First-principles data

Crystal & Symmetry & Case & experiment & Method & Remark & Result \\
\hline
Bi2 Ge1 O5 & Cmc2$_1$ & - & - & r²SCAN & - & hole mass (harmonic mean over directions) 1.512 m_e \\
Be1 Hg1 Te5 Zn3 & Imm2 & - & - & GGA-PBEsol & - & transverse speed of sound in a polycrystal 1.942 km/s; elastic Debye temperature 212.7 K \\
2H-NbSe$_2$ & - & +4.5% uniaxial strain along [1-100] & unstrained NbSe2 (P63/mmc): volume = 21.44 Å³/atom (diffraction) & r²SCAN+D3(BJ) & - & volume 22.8 Å³ per atom \\
Ta2RuPt & Cmmm & +1.6% uniaxial strain along [001] & - & r²SCAN & - & lattice constant a 7.540 Å; lattice constant b 8.066 Å; lattice constant c 4.240 Å; density 16.95 g/cm³; mean distance to the nearest neighbour 2.733 Å; shortest distance from Pt to its first shell of neighbours 2.760 Å \\
TaTi2Se6 & C2/m & - & - & HSE06+D3(BJ) & - & density of states within about 0.2 eV of the Fermi level 0.279 states/eV per atom \\
Au1 Cs1 Se3 U1 & Cmcm & - & - & DFT-LDA & - & net moment 0.33 μB per atom \\
Au7 W1 & I4/mmm & - & - & PET-OMat-S (machine-learned potential) & without LO-TO splitting & top optical phonon 144 cm⁻¹ \\
In5GaAs3Sb3 & Pmm2 & - & - & TASK & - & median energy of the optical transitions 3.923 eV \\
H6 Na1 Ru1 Sc1 & F$\bar{4}$3m & on the lattice of NaLaRuH6 & - & PBEsol+U+SOC & doubtful & hole mass (harmonic mean over directions) 6.951 m_e \\
Fe2Pt3Pd2 & C2/m & - & - & GGA-PBEsol & - & energy of formation -0.09 eV per atom \\
Co1 Pb1 S2 & P4/nmm & - & - & WC & - & net moment 0.12 μB per atom \\
Co1 Hf1 In1 Ti1 & P4mm & +2% uniaxial strain along [110] & - & SOGGA & - & density of states within about 0.2 eV of the Fermi level 1.196 states/eV per atom; mean Fermi velocity 2.141 10⁵ m/s; largest spin moment on one atom 0.000 μB \\
Cu4 Ge1 Si1 Ti3 & P$\bar{6}$ & - & - & r²SCAN & - & density of states within about 0.4 eV of the Fermi level 0.488 states/eV per atom \\
Ba1 O8 Sb2 Sn1 & C2/m & - & - & mTASK & - & theoretical band gap 3.67 eV \\
Cu5 Ni1 Rh2 & C2/m & - & - & r²SCAN & - & theoretical band gap 0.00 eV \\
Mn4 Ni5 & I4/mmm & -3% biaxial strain in the (001) plane & - & GGA-PBEsol & not the ground state & density of states within about 0.2 eV of the Fermi level 0.964 states/eV per atom; spin polarisation near the Fermi level 55.65 %; largest spin moment on one atom 2.768 μB; energy relative to the unstrained cell 18.15 meV/atom; mean in-plane stress, positive in tension -9.191 GPa \\